{"formula": "TaW3Si3Ge", "sg": "Pmm2", "xc": "PET-OMAD-S (machine-learned potential)", "V/N [Å^3/atom]": 14.9}
{"formula": "Nb2Se3", "sg": "P21/m, No. 11", "case": "-0.5% equibiaxial strain in (001)", "xc": "GGA-PBE", "V/N [Å^3/atom]": 20.4, "expt.": "unstrained Nb2Se3 (P21/m): volume 20.02 Å³/atom (diffraction)"}
{"formula": "AgInGe2O6", "sg": "R-3, No. 148", "xc": "SevenNet-0 (machine-learned potential)", "V/N [Å^3/atom]": 14.5}
{"formula": "MnFePt2Ni4", "sg": "C2/m, No. 12", "case": "[001] axis strained uniaxially by +1.5%", "xc": "MACE-MPA-0 (machine-learned potential)", "V/N [Å^3/atom]": 12.8}
{"formula": "GaY2N3", "sg": "P3m1, No. 156", "xc": "MACE-MPA-0 (machine-learned potential)", "V/N [Å^3/atom]": 16.3}
{"formula": "Y2CdTe4", "sg": "Fd-3m", "case": "at 1.5 GPa", "xc": "DFT-LDA", "V/N [Å^3/atom]": 32.1}
{"formula": "AgMgGa2Ge2", "sg": "P3m1, No. 156", "xc": "PET-OMat-S (machine-learned potential)", "V/N [Å^3/atom]": 19.7}
{"formula": "HfSi2O6", "sg": "C222, No. 21", "case": "under 2 GPa", "xc": "GGA-PBE", "V/N [Å^3/atom]": 16.7}
{"formula": "GeHfCSn", "sg": "R3m", "xc": "PET-OMAD-S (machine-learned potential)", "V/N [Å^3/atom]": 19.2}
{"formula": "wolframite-type ScTaO4", "sg": "P2/c", "case": "-1.5% uniaxial strain along [001]", "xc": "SevenNet-l3i5 (machine-learned potential)", "V/N [Å^3/atom]": 11.9}
{"formula": "Ta4BC", "sg": "P4/mcc, No. 124", "xc": "GGA-PBEsol", "V/N [Å^3/atom]": 13.1}
{"formula": "ordered Mg0.25Zn0.75O", "sg": "Imm2, No. 44", "xc": "SevenNet-0 (machine-learned potential)", "V/N [Å^3/atom]": 11.8}
{"formula": "Cu2NiAl", "sg": "Fm-3m, No. 225", "xc": "MACE-MPA-0 (machine-learned potential)", "V/N [Å^3/atom]": 12.1}
{"formula": "Sn4C3Ge", "sg": "R3m, No. 160", "case": "+2.4% equibiaxial strain in (0001)", "xc": "DFT-LDA", "V/N [Å^3/atom]": 18.3}
{"formula": "SbTaAs2F2", "sg": "P-6m2, No. 187", "xc": "rev-vdW-DF2", "V/N [Å^3/atom]": 18.1}
{"formula": "cubic perovskite CsCdCl3", "case": "+1% equibiaxial strain in (001)", "xc": "PBE+D3", "V/N [Å^3/atom]": 30.2, "expt.": "unstrained CsCdCl3 (Pm-3m): volume 28.12 Å³/atom (diffraction)"}
{"formula": "ZrTiN2", "sg": "P4/mmm", "case": "+0.5% uniaxial strain along [001]", "xc": "PET-OMat-S (machine-learned potential)", "V/N [Å^3/atom]": 11.1}
{"formula": "LiMgPt4", "sg": "P-6, No. 174", "xc": "GGA-PBEsol", "V/N [Å^3/atom]": 14.6}
{"formula": "cubic antiperovskite Sr3SnO", "xc": "WC", "V/N [Å^3/atom]": 26.4}
{"formula": "Au4PbSnP4", "sg": "Amm2, No. 38", "case": "under 4 GPa", "xc": "PET-MAD-S 1.6 (machine-learned potential)", "V/N [Å^3/atom]": 20.0}
{"formula": "InAuS3", "sg": "C2/c, No. 15", "case": "+1.2% equibiaxial strain in (100)", "xc": "PET-OMAD-S (machine-learned potential)", "V/N [Å^3/atom]": 21.6}
{"formula": "LaAg3Si2", "sg": "P6/mmm, No. 191", "xc": "GGA-PBEsol", "V/N [Å^3/atom]": 19.1}
{"formula": "Bi2TiAlO6", "sg": "P4/mmm, No. 123", "case": "under 1.5 GPa", "xc": "r2SCAN meta-GGA", "V/N [Å^3/atom]": 11.4}
{"formula": "Li2BiNbO6", "sg": "P4/m, No. 83", "xc": "SevenNet-l3i5 (machine-learned potential)", "V/N [Å^3/atom]": 12.6}
{"formula": "PbTiO3", "sg": "P4mm, No. 99", "xc": "GGA-PBEsol", "V/N [Å^3/atom]": 12.5, "expt.": "volume 12.63 Å³/atom (diffraction)"}
{"formula": "TlTi5Se8", "sg": "C2/m", "case": "at 1 GPa", "xc": "GFN1-xTB (tight binding)", "remark": "doubtful: it relaxed to a cell whose proportions differ from the given one's by over 8%", "V/N [Å^3/atom]": 19.7, "expt.": "TlTi5Se8 (C2/m) at ambient pressure: volume 21.22 Å³/atom (diffraction)"}
{"formula": "TiGe", "sg": "Fm-3m, No. 225", "xc": "r2SCAN meta-GGA", "V/N [Å^3/atom]": 17.3}
{"formula": "CoPtPdMn", "sg": "Pmmm, No. 47", "case": "[010] axis strained uniaxially by -0.8%", "xc": "GGA-PBE", "V/N [Å^3/atom]": 13.9}
{"formula": "FeCoB2", "sg": "Pmc21, No. 26", "case": "-3.6% equibiaxial strain in (001)", "xc": "GGA-PBEsol", "V/N [Å^3/atom]": 7.4}
{"formula": "zinc-blende AlP", "xc": "GGA-PBEsol", "V/N [Å^3/atom]": 20.4}
{"formula": "rutile SnO2", "case": "-1.6% equibiaxial strain in (001)", "xc": "DFT-LDA", "V/N [Å^3/atom]": 11.5, "expt.": "unstrained SnO2 (P42/mnm): volume 11.92 Å³/atom (diffraction)"}
{"formula": "LaRh2InSn", "sg": "I4mm, No. 107", "xc": "GGA-PBE", "V/N [Å^3/atom]": 23.0}